DFT results

DFT-HSE06 predicts that the zinc indium gallium oxide ZnInGaO4 (space group P2/m) has a calculated direct gap Eg^dir of 3.40 eV. As measured, ZnInGaO4 (R-3m) has a band gap of 3.5 eV (single crystal).

DFT-HSE06 gives SrPtSi4O10 (space group P4/ncc) a calculated direct gap Eg^dir of 5.03 eV, a ρ_calc of 4.19 g/cm^3 and a decomposition energy ΔEd (compound minus competing phases) of 5 meV per atom.

DFT-HSE06 predicts that Y2MgSiO6 (space group P21/c) has a calculated direct gap Eg^dir of 7.50 eV and a calculated Eg (with SOC) of 7.39 eV.

DFT-r2SCAN predicts that BaCaSn intermetallic (space group P4/nmm) has a calculated direct gap Eg^dir of 0.45 eV.

DFT-HSE06 gives BaLaYSiO3N2 (space group Fmmm) a calculated direct gap Eg^dir of 2.97 eV and a calculated Eg (with SOC) of 2.78 eV.

DFT-HSE06 predicts that K2MgSiTe2Se2 (space group P-421m) has a calculated direct gap Eg^dir of 2.54 eV and a calculated Eg (with SOC) of 2.32 eV.

DFT-HSE06 predicts that the rhenium aluminum silicide ReAl2Si (space group P42/mnm) has a calculated direct gap Eg^dir of 1.06 eV and a calculated Eg (with SOC) of 0.85 eV.

DFT-HSE06 predicts that the cesium cadmium arsenide CsCdAs (space group P63/mmc) has a calculated direct gap Eg^dir of 0.47 eV.

DFT-HSE06 gives rocksalt CaSe a calculated direct gap Eg^dir of 4.03 eV and a calculated Eg (with SOC) of 2.85 eV. When it is measured, the smallest direct gap is 4.9 eV and the band gap is 3.85 eV (NaCl type, single crystal, 2 K, indirect, X conduction band to Gamma valence band).

DFT-HSE06 gives RbMgBO3 (space group P213) a calculated direct gap Eg^dir of 6.36 eV.

DFT-HSE06 gives Si3O3(PO4)2 (space group P-3c1) a calculated direct gap Eg^dir of 7.48 eV.

DFT-HSE06 gives SrCu2GeSe4 (space group P3121) a calculated direct gap Eg^dir of 1.63 eV and a calculated Eg (with SOC) of 1.56 eV.